DFT results

Task: estimate the vdW-DF-cx result for K2Cd2OSe2 (C2/m).
Answer: V/N 25.0 Å^3/atom

Task: estimate the hybrid DFT (HSE06) result for MoSe3 (P6322).
Answer: V/N 22.9 Å^3/atom

Q: What does DFT (r2SCAN) give for Cu2CdGeSe3Te (Cm)?
A: The V/N is 24.4 Å^3/atom.

Task: estimate the TM result for Ti3W (Pm-3n, cubic).
Answer: V/N 16.5 Å^3/atom

Q: What does DFT (r2SCAN) give for Mg2SeS (P3m1, trigonal) (1/1 SL)?
A: The V/N is 24.3 Å^3/atom.

Q: What does r2SCAN+SOC give for BaMgPtGe2 (I-4m2)?
A: The V/N is 22.1 Å^3/atom.

Task: estimate the hybrid DFT (HSE06) result for Au2Cd3 (P-3m1).
Answer: V/N 21.5 Å^3/atom

Q: What does OFR2 give for LaIrZn (P-6m2)?
A: The V/N is 21.4 Å^3/atom.

Q: What does TM give for ScInCdSe3 (Cmcm, orthorhombic)?
A: The V/N is 24.8 Å^3/atom.

Q: What does hybrid DFT (HSE06) give for Lu2NiZn (Amm2, orthorhombic)?
A: The V/N is 20.6 Å^3/atom.

Task: estimate the PET-OMat-S (machine-learned potential) result for CrMn2Ni (P4/mmm, tetragonal) (uniaxially strained by +1.5% along [100]).
Answer: V/N 12.2 Å^3/atom

Q: What does hybrid DFT (HSE06) give for MnOsAl (P4/nmm, tetragonal) (uniaxially strained by -2% along [100])?
A: The V/N is 12.3 Å^3/atom.

Q: What does DFT (LDA) give for In2Ga3AsSb4 (R3m, rhombohedral)?
A: The V/N is 28.9 Å^3/atom.

Q: What does DFT (r2SCAN) give for Nb6V (C2/m, monoclinic)?
A: The V/N is 17.4 Å^3/atom.

Q: What does DFT-PBEsol give for SiGe (Imm2)?
A: The V/N is 22.5 Å^3/atom.

Task: estimate the DFT-PBEsol result for NbCu2Pt (P4/mmm, tetragonal).
Answer: V/N 14.1 Å^3/atom

Task: estimate the SevenNet-l3i5 (machine-learned potential) result for Ca2SnGeTe4 (P2/m, monoclinic).
Answer: V/N 32.0 Å^3/atom

Q: What does vdW-DF-cx give for MgTe (Cm, monoclinic)?
A: The V/N is 34.4 Å^3/atom.
In experiments on MgTe (P63mc), the volume is 32.42 Å³/atom (diffraction).

Q: What does r2SCAN+rVV10 give for TaTi2Co9 (P-3m1)?
A: The V/N is 11.2 Å^3/atom.

Q: What does DFT (r2SCAN) give for PdRuF6 (R-3, rhombohedral) (under biaxial strain of +1% in the (0001) plane)?
A: The V/N is 13.1 Å^3/atom.

Task: estimate the hybrid DFT (HSE06) result for CuO (P42/mmc, tetragonal) (uniaxially strained by -0.8% along [100]).
Answer: V/N 10.8 Å^3/atom
In experiments on unstrained CuO (C2/c), the volume is 10.13 Å³/atom (diffraction).

Task: estimate the DFT-PBEsol result for Cd4SSe2Te (R3m, rhombohedral).
Answer: V/N 22.7 Å^3/atom

Task: estimate the r2SCAN0 result for RbCaSbCl6 (P312, trigonal).
Answer: V/N 33.9 Å^3/atom

Task: estimate the vdW-DF-cx result for half-Heusler TiIrAs (F-43m) (at 2 GPa).
Answer: V/N 16.9 Å^3/atom